Simulation summary

Compound  Space group  Theory  Result  lab value
CsNpOsO6  Imma  r²SCAN  maximum local spin magnetic moment μ_spin within a sphere 1.04 Bohr magnetons; mean spin-splitting energy over the uppermost 1 eV of the occupied bands 0.049 eV; mean spin-splitting energy over the first 1 eV of the unoccupied bands 0.074 eV; stabilization energy of the best altermagnetic state over the best competing magnetic state 0.9 meV per magnetic atom  -
YMoF6  R-3  r2SCAN+U  maximum local spin magnetic moment μ_spin within a sphere 1.76 Bohr magnetons  -
RbUOBr4  #12  r2SCAN+rVV10  maximum local spin magnetic moment μ_spin within a sphere 0.95 Bohr magnetons  -
Ti2FeAu  #123  r²SCAN  maximum local spin magnetic moment μ_spin within a sphere 2.09 Bohr magnetons  -
Tl5FeBr8  #82  r2SCAN+U+rVV10  maximum local spin magnetic moment μ_spin within a sphere 3.89 Bohr magnetons  -
Hf2Fe3Sn  #194  r²SCAN  maximum local spin magnetic moment μ_spin within a sphere 2.42 Bohr magnetons; stabilization energy of the best altermagnetic state over the best competing magnetic state -304 meV per magnetic atom  -
MgMnAs2O7  #14  r2SCAN+U  maximum local spin magnetic moment μ_spin within a sphere 4.21 Bohr magnetons; mean spin-splitting energy over the uppermost 1 eV of the occupied bands 0.003 eV; mean spin-splitting energy over the first 1 eV of the unoccupied bands 0.003 eV  -
CeAg2In Heusler compound  -  r²SCAN  maximum local spin magnetic moment μ_spin within a sphere 0.99 Bohr magnetons  ordered moment 0.95 μB (L21 Heusler, for Ce, 2 K, neutron diffraction)
RbSnMoF6  #74  r2SCAN+U  maximum local spin magnetic moment μ_spin within a sphere 1.72 Bohr magnetons; stabilization energy of the best altermagnetic state over the best competing magnetic state -2.3 meV per magnetic atom  -
MnNi3Ga  #15  r²SCAN  maximum local spin magnetic moment μ_spin within a sphere 3.51 Bohr magnetons  -
TiNbMoCo  #216  r²SCAN  maximum local spin magnetic moment μ_spin within a sphere 1.26 Bohr magnetons  -
double perovskite Sr2CrSbO6  #87  r2SCAN+U  maximum local spin magnetic moment μ_spin within a sphere 2.43 Bohr magnetons  Sr2CrSbO6 (P-1): ordered moment 2.368 μB (for Cr, 2 K, neutron powder diffraction)
Ra2MnPaO6  #139  r2SCAN+U  maximum local spin magnetic moment μ_spin within a sphere 3.38 Bohr magnetons  -
CoNb4Te4  #55  r2SCAN+rVV10  maximum local spin magnetic moment μ_spin within a sphere 1.32 Bohr magnetons  -
MgPdF4  Cmmm  r²SCAN  maximum local spin magnetic moment μ_spin within a sphere 1.44 Bohr magnetons  -
VFe4Pt5  #123  r²SCAN  maximum local spin magnetic moment μ_spin within a sphere 3.28 Bohr magnetons  -
LaRhIrAs2  P4/nmm  r²SCAN  maximum local spin magnetic moment μ_spin within a sphere 0.38 Bohr magnetons  -
CuMgGe2O6  #15  r2SCAN+U  maximum local spin magnetic moment μ_spin within a sphere 0.74 Bohr magnetons  -
PuRuB4  #55  r²SCAN  maximum local spin magnetic moment μ_spin within a sphere 4.29 Bohr magnetons; stabilization energy of the best altermagnetic state over the best competing magnetic state -87 meV per magnetic atom  -
GaVO3  #63  r2SCAN+U  maximum local spin magnetic moment μ_spin within a sphere 1.58 Bohr magnetons  -
Ti2VNiIr2Al2  #115  r²SCAN  maximum local spin magnetic moment μ_spin within a sphere 2.09 Bohr magnetons  -
MnAl6Si4O19  #11  r2SCAN+U  maximum local spin magnetic moment μ_spin within a sphere 2.60 Bohr magnetons  -
βII-lithium manganese silicate  -  r2SCAN+U  maximum local spin magnetic moment μ_spin within a sphere 4.08 Bohr magnetons; stabilization energy of the best altermagnetic state over the best competing magnetic state -3.4 meV per magnetic atom  -
Sc3Mn2Ga6  #62  r²SCAN  maximum local spin magnetic moment μ_spin within a sphere 3.52 Bohr magnetons; stabilization energy of the best altermagnetic state over the best competing magnetic state -17 meV per magnetic atom  -
Cs2MgMnCl6  #225  r2SCAN+U+rVV10  maximum local spin magnetic moment μ_spin within a sphere 4.51 Bohr magnetons  -
Hf2MnAl3  #166  r²SCAN  maximum local spin magnetic moment μ_spin within a sphere 3.25 Bohr magnetons  -
YTiO3  Cc  r2SCAN+U  maximum local spin magnetic moment μ_spin within a sphere 0.65 Bohr magnetons; mean spin-splitting energy over the uppermost 1 eV of the occupied bands 0.015 eV; mean spin-splitting energy over the first 1 eV of the unoccupied bands 0.015 eV; stabilization energy of the best altermagnetic state over the best competing magnetic state -0.1 meV per magnetic atom  YTiO3 (Pnma): ordered moment 0.77 μB (powder, for Ti, low temperature, neutron diffraction)
K2IrBr4F2  #12  r2SCAN+rVV10  maximum local spin magnetic moment μ_spin within a sphere 0.45 Bohr magnetons  -
Sc3Zr3FeTe2  P-62m  r²SCAN  maximum local spin magnetic moment μ_spin within a sphere 1.99 Bohr magnetons  -
W2CoIr9  #123  r²SCAN  maximum local spin magnetic moment μ_spin within a sphere 2.20 Bohr magnetons  -
Sc2MgAg  #99  r²SCAN  maximum local spin magnetic moment μ_spin within a sphere 0.49 Bohr magnetons  -
MnInTiTe3  #11  r2SCAN+rVV10  maximum local spin magnetic moment μ_spin within a sphere 4.04 Bohr magnetons  -